According to r2SCAN, Ag1 O5 P1 Ti1 [Pna21, #33] has a volume of 12.9 Å³/atom.
At the r2SCAN level, CaMg2Ni [Cmcm] shows a volume of 21.8 Å³/atom.
According to r2SCAN, Sr2AgGa4Al3 [P-4m2] has a volume of 21.4 Å³/atom.
At the r2SCAN level, Cu5 Pd6 Ti1 [Cmmm, #65] shows a volume of 13.5 Å³/atom.
According to r2SCAN, Ir1 Ti2 Zn1 [P4/mmm, #123] has a volume of 15.0 Å³/atom.
According to r2SCAN, Ga3 Ge1 La4 [Pmm2, #25] has a volume of 27.9 Å³/atom.
According to r²SCAN+rVV10, Br5 La1 Na1 Rb1 [C2/c, #15] has a volume of 38.3 Å³/atom.
According to r2SCAN, ordered W0.2Mo0.8Rh [P4/mmm, #123] has a volume of 14.5 Å³/atom.
At the r2SCAN level, AgSnNb2S4 [P-3m1] shows a volume of 20.1 Å³/atom.
At the r²SCAN+rVV10 level, Cs4 O5 Pa1 [I4, #79] shows a volume of 23.8 Å³/atom.
At the r2SCAN level, Ba1 Zn2 [C2/m, #12] shows a volume of 28.3 Å³/atom.
According to r2SCAN, Au6 In1 Sc2 [C2/m, #12] has a volume of 18.6 Å³/atom.
At the r2SCAN level, Ba1 Ir1 Sn2 [Cmcm, #63] shows a volume of 26.8 Å³/atom.
At the r2SCAN level, Al3 As1 Ni12 [P4/mmm, #123] shows a volume of 11.0 Å³/atom.
At the r²SCAN+rVV10 level, Ni(NH3)4(SCN)2 [C2/m] shows a volume of 10.4 Å³/atom. In experiments on it, the volume is 10.89 Å³/atom (diffraction).
According to r2SCAN, Nb1 Ru3 V2 [P4/mmm, #123] has a volume of 14.2 Å³/atom.
At the r²SCAN+U level, CoF2 [P42/mnm] shows a volume of 11.7 Å³/atom. In the lab, it shows a volume of 11.68 Å³/atom (diffraction).
At the r2SCAN level, Ga3 In5 Mg3 [P-62m, #189] shows a volume of 23.0 Å³/atom.
According to r²SCAN+U+rVV10, Cl5 K2 Mo1 O1 [I4mm, #107] has a volume of 24.7 Å³/atom. When Cl5 K2 Mo1 O1 (Pnma) is measured, the volume is 25.21 Å³/atom (diffraction).
At the r²SCAN+rVV10 level, Cr1 Cu2 Rb2 Te4 [C2/m, #12] shows a volume of 28.0 Å³/atom.
According to r2SCAN, Ba1 F8 Rb1 Zn2 [I-4, #82] has a volume of 17.3 Å³/atom.
According to r²SCAN+rVV10, Na2 Pa1 Rb2 Se4 [C2/m, #12] has a volume of 30.4 Å³/atom.
According to r2SCAN, Cu3 Ga4 La2 Pt1 [P-4m2, #115] has a volume of 18.6 Å³/atom.
At the r2SCAN level, La2 Mg1 Ni1 [P4/mmm, #123] shows a volume of 26.8 Å³/atom.